DFT results

When triclinic ordered Zr₀.₂₅Hf₀.₂₅Ti₀.₅O₂ [No. 2] (+1% isotropic strain within the (001) plane) is calculated with DFT (PBE), the volume is 11.9 Å³ per atom.
When TiCo6Ge3Si3 [P3m1] is calculated with DFT (PBE), the volume is 12.4 Å³ per atom.
In experiments on BeCo (Pm-3m), the volume is 8.85 Å³/atom (diffraction). When BeCo [Pm-3m] is calculated with DFT (PBEsol), the volume is 8.5 Å³ per atom.
When trigonal ordered CdSe₀.₅Te₀.₅ [No. 156] is calculated with RPBE+D3+SOC, the volume is 32.5 Å³ per atom.
We ran GFN1-xTB (tight binding) on orthorhombic ordered InP₀.₅As₀.₅ [No. 46] and found that its volume is 27.2 Å³ per atom.
In experiments on BiVO4 (I41/amd) at ambient pressure, the volume is 14.63 Å³/atom (diffraction). We ran PET-OMAD-S (machine-learned potential) on tetragonal zircon BiVO₄ (external pressure of 6 GPa) and found that its volume is 13.6 Å³ per atom.
In the lab, Ta2C (P-3m1) at ambient pressure shows a volume of 13.77 Å³/atom (293 K, diffraction). We ran PET-MAD-S 1.6 (machine-learned potential) on alpha-Ta₂C [No. 164] (external pressure of 20 GPa) and found that its volume is 12.8 Å³ per atom.
When AuCu3-type YSn₃ is calculated with DFT (PBEsol), the volume is 25.1 Å³ per atom.
We ran DFT (PBE) on rhombohedral Bi₂RuFeO₆ (bismuth ruthenium iron oxide) [No. 146] (-3% isotropic strain within the (0001) plane) and found that its volume is 12.7 Å³ per atom.
In experiments on GaSe (P63mc), the volume is 24.41 Å³/atom (diffraction). We ran MACE-MPA-0+D3(BJ) (machine-learned potential) on δ-GaSe and found that its volume is 24.7 Å³ per atom.
Experimentally, unstrained SiC (P3m1) has a volume of 10.34 Å³/atom (diffraction). When 19H-SiC (-1.5% isotropic strain within the (0001) plane) is calculated with Tersoff (force field), the volume is 10.1 Å³ per atom.
We ran EAM (force field) on tetragonal CoNiAl₂ intermetallic [No. 123] (+2.4% isotropic strain within the (100) plane) and found that its volume is 11.8 Å³ per atom.
When tetragonal SrLaGaO₄ (strontium lanthanum gallium oxide) [No. 107] (-1.5% isotropic strain within the (100) plane) is calculated with DFT (PBE), the volume is 13.5 Å³ per atom.
When monoclinic InGaAlSb₃ (indium gallium aluminum antimonide) [No. 8] is calculated with PBE+D3, the volume is 31.7 Å³ per atom.
When monoclinic Ti₃CN₂ [No. 11] (-3% isotropic strain within the (001) plane) is calculated with DFT-LDA, the volume is 8.9 Å³ per atom.
When rhombohedral ordered GaTe₀.₅Se₀.₅ [No. 160] (external pressure of 4 GPa) is calculated with PBE+D3(BJ), the volume is 24.7 Å³ per atom.